{"formula": "gamma′-Fe4C", "sg": "Pm-3m", "xc": "r²SCAN", "net magnetic moment μ [μB/atom]": 2.08}
{"formula": "AlSe", "case": "free-standing 2D crystal, uniaxial strain of +1.5% parallel to the shortest primitive vector, no Poisson relaxation", "xc": "r²SCAN", "conduction band minimum below the vacuum level [eV]": 3.42}
{"formula": "Mg5Zn2O7", "sg": "I4/mmm", "case": "-2.4% axial strain in the [001] direction", "xc": "PBE", "mean atomic volume [Å³ per atom]": 9.7}
{"formula": "ZrNb2MoN4", "sg": "P2/m", "xc": "PBEsol", "unit cell dimension a [Å]": 5.058, "b-axis lattice constant [Å]": 2.929, "unit-cell edge length c [Å]": 5.797, "crystallographic density Dx [g cm⁻³]": 8.294, "average distance from each atom to its closest neighbor [Å]": 2.198, "interaxial angle β in the conventional cell [degrees]": 90.14}
{"formula": "WMoS4", "sg": "P-6m2", "xc": "rVV10", "formation enthalpy [eV atom⁻¹]": -0.93}
{"formula": "TiGeO4", "sg": "Cmmm", "case": "under biaxial strain of -0.8% in the (001) plane", "xc": "rigid-ion Morse (force field)", "mean atomic volume [Å³ per atom]": 9.8}
{"formula": "anatase-type ZrO2", "sg": "I41/amd", "case": "under biaxial strain of +2% in the (001) plane", "xc": "rigid-ion Morse (force field)", "strain energy Es [meV per atom]": 16.52, "average of the two in-plane principal stresses (tension taken as positive) [GPa]": 9.072}
{"formula": "WSnS4", "sg": "Imma", "xc": "r²SCAN", "remark": "doubtful: it includes the strain energy of another functional's geometry", "formation enthalpy [eV atom⁻¹]": -0.51}
{"formula": "ordered PbS0.25Se0.375Te0.375", "sg": "Pmm2", "xc": "LDA", "calculated band gap [eV]": 0.41}
{"formula": "beta-BiI", "sg": "C2/m", "observed": "band gap = 0.12 eV (at 316 K, by angle-resolved photoemission, on a single crystal)", "xc": "r2SCAN+D3(BJ)", "calculated smallest valence-to-conduction band gap at the same k-point [eV]": 0.975}
{"formula": "BP", "sg": "P-6m2", "xc": "GFN1-xTB (tight binding)", "density of states within about 0.2 eV of the Fermi energy [states/eV per atom]": 0.415, "mean Fermi speed [10⁵ m/s]": 10.27, "E − EZB [meV per atom]": 1160}
{"formula": "cubic Laves phase LuAl2", "sg": "Fd-3m", "xc": "r²SCAN", "density of states within about 0.2 eV of the Fermi energy [states/eV per atom]": 0.530, "Hill shear modulus [GPa]": 71.69, "Hill Young's modulus EH [GPa]": 170.7, "elastic stiffness constant C11 [GPa]": 202.6, "elastic stiffness constant C12 [GPa]": 36.42, "elastic stiffness constant C44 [GPa]": 64.95}
{"formula": "Ga", "sg": "Cmce", "case": "under biaxial strain of +1.2% in the (100) plane", "observed": "unstrained Ga (Cmce): volume = 19.47 Å³/atom (diffraction)", "xc": "PBEsol", "mean atomic volume [Å³ per atom]": 19.6}
{"formula": "MgInGe", "sg": "F-43m", "xc": "r²SCAN", "mean atomic volume [Å³ per atom]": 24.2}
{"formula": "SnS2", "case": "sheet, +4% uniaxial strain along a shortest lattice vector", "xc": "PBEsol0", "calculated band gap [eV]": 2.81}
{"formula": "ordered Ba0.5Sr0.5TiO3", "sg": "Amm2", "case": "under biaxial strain of +0.5% in the (010) plane", "xc": "rev-vdW-DF2", "hole conductivity effective mass (directional harmonic mean) [m0]": 1.148}
{"formula": "FeCoNiAl", "sg": "P4mm", "xc": "PBEsol", "formation enthalpy [eV atom⁻¹]": -0.29}
{"formula": "β-Mg3As2", "sg": "P-3m1", "case": "under biaxial strain of -1% in the (10-10) plane", "observed": "unstrained Mg3As2 (cubic, Ia-3): band gap = 2.6 eV", "xc": "HSE06@PBE", "calculated smallest valence-to-conduction band gap at the same k-point [eV]": 1.661}
{"formula": "wurtzite GaAs", "sg": "P63mc", "xc": "GFN1-xTB (tight binding)", "relative energy E_rel vs. the NiAs-type polymorph [meV per atom]": -251.4}
{"formula": "fcc Al", "case": "under biaxial strain of -1.2% in the (110) plane", "observed": "unstrained Al (Fm-3m): volume = 16.41 Å³/atom (diffraction)", "xc": "PBEsol", "mean atomic volume [Å³ per atom]": 16.1}
{"formula": "ReNiP", "sg": "F-43m", "xc": "rSCAN", "mean atomic volume [Å³ per atom]": 13.7}
{"formula": "wurtzite ZnSe", "sg": "P63mc", "case": "+0.5% axial strain in the [0001] direction", "observed": "unstrained ZnSe (P63mc): volume = 22.39 Å³/atom (diffraction)", "xc": "Stillinger-Weber (force field)", "mean atomic volume [Å³ per atom]": 22.8}
{"formula": "gamma-CuTi-type TiAg", "case": "-0.75% axial strain in the [100] direction", "xc": "TPSS", "density of states within about 0.2 eV of the Fermi energy [states/eV per atom]": 0.480, "mean Fermi speed [10⁵ m/s]": 3.839, "strain energy Es [meV per atom]": 0.530, "longitudinal stress in uniaxial tension (+) or compression (−) [GPa]": -1.273}
{"formula": "HfZr2Nb2C2N3", "sg": "Imm2", "xc": "SCAN", "density of states within about 0.2 eV of the Fermi energy [states/eV per atom]": 0.300}
{"formula": "ordered InGa0.5Al0.5S3", "sg": "P-6m2", "xc": "PBEsol", "compression modulus [GPa]": 83}
{"formula": "Mn2HgSn", "sg": "Pmmm", "case": "under biaxial strain of +3% in the (100) plane", "xc": "MACE-MPA-0 (machine-learned potential)", "strain energy Es [meV per atom]": 7.292, "average of the two in-plane principal stresses (tension taken as positive) [GPa]": 2.224}
{"formula": "hcp Hf", "sg": "P63/mmc", "xc": "r²SCAN", "density of states within about 0.2 eV of the Fermi energy [states/eV per atom]": 0.695, "mean Fermi speed [10⁵ m/s]": 4.386}
{"formula": "MoP", "sg": "P63/mmc", "xc": "vdW-DF", "density of states within about 0.4 eV of the Fermi energy [states/eV per atom]": 0.445}
{"formula": "CuPt-ordered In2AsSb", "sg": "R3m", "case": "-1% biaxial strain in the (10-10) plane", "xc": "PBEsol", "unit-cell edge length c [Å]": 21.66, "crystallographic density Dx [g cm⁻³]": 5.701, "average distance from each atom to its closest neighbor [Å]": 2.674, "smallest first-neighbour distance of indium [Å]": 2.623, "longest In bond length in the first coordination shell [Å]": 2.806, "(10-10) out-of-plane strain [%]": 0.819}
{"formula": "TaW6", "sg": "C2/m", "case": "-3.6% biaxial strain in the (001) plane, other dimensions held", "xc": "r²SCAN", "average distance from each atom to its closest neighbor [Å]": 2.666, "smallest first-neighbour distance of tungsten [Å]": 2.657, "longest W bond length in the first coordination shell [Å]": 2.731}
{"formula": "Pd2NCl", "sg": "P-4m2", "xc": "PBEsol", "compression modulus [GPa]": 124}
{"formula": "Sn5S3Te2", "sg": "I4/mmm", "case": "on the lattice of Pb5S3Te2", "xc": "LDA", "average distance from each atom to its closest neighbor [Å]": 2.898, "mean Sn-site bond distance (CN = 6) [Å]": 3.046}